## NiCu2 (Fm-3m), (111) surface, 6.3 Å film
MEAM (force field) results
γ_surf: 1.01 J/m^2

## rhombohedral Hf3S5Se (R3), atomically thin sheet, thickness 1 layer
PBE+D3(BJ) results
electron effective mass: 0.40 m_0

## rhombohedral Ta8C5 (R-3m), neutral missing Ta atom (3-fold site), 26-atom simulation cell
r2SCAN meta-GGA results
average displacement of first-nearest-neighbor atoms away from the defect site: 0.025 Å
greatest distance moved by any host atom: 0.091 Å

## C15 HfZn2 (Fd-3m), Mn substituting for Hf, 1 in 8
DFT (PBEsol) results
substitution energy E_sub: 0.99 eV

## In2GaSe2S (Cm), sheet, 2 layers
PBE+D3(BJ) results
average nearest-neighbor distance: 2.526 Å
geometric thickness (center to center of the outermost atoms): 13.62 Å
mean spacing of neighbouring layers: 8.174 Å

## Sn2GeSi (R3m), (11-20) surface, 6.4 Å film, hydrogen-capped
RPBE results
E_vac − E_CBM: 3.53 eV

## monoclinic ordered Ga0.5Al0.5Sb0.5As0.5 (Cm)
DFT (PBE) results
average nearest-neighbor distance around Sb (CN = 4): 2.664 Å
average nearest-neighbor distance around As (CN = 4): 2.518 Å

## Ge6TeS5, atomically thin sheet
SevenNet-0 (machine-learned potential) results
mixing enthalpy ΔH_mix with respect to GeTe and GeS in the same 2D structure: 14.59 meV/atom

## rhombohedral ordered In0.5Al0.5As0.5Sb0.5 (R3m), Ge replacing As, site fraction 1/7
DFT (PBE) results
remark: doubtful: it includes the strain energy of another functional's geometry
substitution energy E_sub: 0.78 eV

## VW2N3 (Amm2)
r2SCAN+SOC results
density of electronic states g(E) within roughly 0.2 eV on either side of the Fermi level: 0.499 states/eV per atom

## θ-TaN (P-6m2), (11-20) surface, 7.3 Å film
DFT (PBEsol) results
density of electronic states g(E) within roughly 0.2 eV on either side of the Fermi level: 0.531 states/eV per atom

## monoclinic ordered Cs2Sn0.5Ge0.5I0.5Cl5.5 (Cm)
PET-OMAD-S (machine-learned potential) results
transverse wave speed cT in a polycrystalline solid: 1.301 km/s
Debye temperature derived from elastic moduli: 136.3 K

## PdHf2 (Fm-3m), neutral O interstitial, 24-atom cell
r2SCAN meta-GGA results
density of electronic states g(E) within roughly 0.4 eV on either side of the Fermi level: 1.109 states/eV per atom

## orthorhombic ordered Ta0.5Nb0.5WO4 (Cmm2)
SevenNet-l3i5 (machine-learned potential) results
remark: doubtful: it relaxed to a cell whose proportions differ from the given one's by over 8%
G_Hill: 65.60 GPa
E_VRH: 177.3 GPa
maximum zone-centre vibrational frequency of the computational cell: 725.6 cm-1
E_mix (ref. NbWO4 and TaWO4, both P-421m): -1.394 meV/atom
VRH Poisson's ratio: 0.351
isotropic aggregate VP: 5.831 km/s

## hexagonal tungsten disulfide (P6_3/mmc)
MS2 results
calculated maximum gap around the Fermi energy: 0.974 eV
calculated E_gap (HOMO-LUMO): 0.974 eV
lab value: band gap 1.4 eV (layered van der Waals crystal, 300 K, ionic liquid-gated ambipolar transistor transfer curves)

## L12 Pd3Sn (Pm-3m), (111) slab, slab thickness = 7.0 Å
DFT (PBE) results
E_vac − EF: 4.69 eV

## fluorite-type nickel disilicide, (111) slab, slab thickness = 6.2 Å
DFT (PBEsol) results
density of electronic states g(E) within roughly 0.2 eV on either side of the Fermi level: 0.443 states/eV per atom

## rhombohedral KYF2I2 (R3m), atomically thin sheet, thickness 1 layer
DFT-LDA results
energy of cleavage: 0.63 J/m^2

## Ga5AlAs6 (P3m1), neutral As vacancy (site 2 of 6), 36-atom cell
PBEsol+D3 results
calculated E_gap (HOMO-LUMO): 0.000 eV

## K2NiF4-type barium orthoplumbate, (001) slab, slab thickness = 6.6 Å
PBE0@PBE results
calculated band gap: 3.29 eV
lab value: bulk Ba2PbO4 (tetragonal, I4/mmm): band gap 1.7 eV (powder)

## ZrTiO4 (I41/a)
r2SCAN meta-GGA results
E_f: -3.53 eV atom⁻¹
lab value: ZrTiO4 (alloy, Pbcn): formation enthalpy -2024 kJ/mol, or -3.497 eV/atom (298 K, oxide-melt solution calorimetry)

## hexagonal boron arsenide (P6_3/mmc)
rev-vdW-DF2 results
atomic volume: 18.2 Å^3/atom
lab value: BAs (F-43m): volume 13.63 Å³/atom (diffraction)

## rhombohedral BiSbSTe2 (R3m), atomically thin sheet, thickness of 2 layers
r2SCAN+D3(BJ) results
remark: doubtful
ionisation energy: 4.95 eV

## SnSi4Ge5 (Cm)
PBE+D3(BJ) results
calculated maximum gap around the Fermi energy: 0.354 eV
calculated E_gap (HOMO-LUMO): 0.354 eV

## cubic strontium fluoride, (110) slab, slab thickness = 14.3 Å
WC results
calculated direct band gap: 5.851 eV

## cubic Sr2TiSnO6 (Fm-3m)
DFT (PBE) results
D_calc: 5.586 g/cm³
average nearest-neighbor distance: 2.151 Å
cell length a: 8.045 Å
average nearest-neighbor distance around Ti (CN = 6): 1.966 Å
average nearest-neighbor distance around Sn (CN = 6): 2.056 Å

## trigonal HfSeTe (P3m1), atomically thin sheet, thickness of 3 layers
DFT (PBEsol) results
calculated band gap: 0.00 eV

## monoclinic HfPt2Se6 (C2/m), atomically thin sheet, thickness 1 layer
PBE+D3(BJ) results
ionisation energy: 5.15 eV

## rhombohedral InSbSeTe2 (R3m), Bi replacing Se, 25% Bi substitution
DFT-LDA results
calculated E_gap (HOMO-LUMO): 0.000 eV

## orthorhombic W2MoSi6 (C222), (001) slab, slab thickness = 6.6 Å
AM05 results
remark: doubtful: it includes the strain energy of another functional's geometry
γ_surf: 2.46 J/m^2

## orthorhombic ordered GeS0.5Se0.5 (Pmc2_1), atomically thin sheet, thickness 1 layer
GLLB-SC results
calculated direct band gap: 2.273 eV
lab value: bulk GeS0.5Se0.5 (alloy, Pnma): smallest direct gap 1.38 eV (polarised absorption and photoreflectance)

## monoclinic AlB3N4 (Pm), neutral missing N atom (site 3 of 4), 32-atom simulation cell
rev-vdW-DF2 results
greatest distance moved by any host atom: 0.690 Å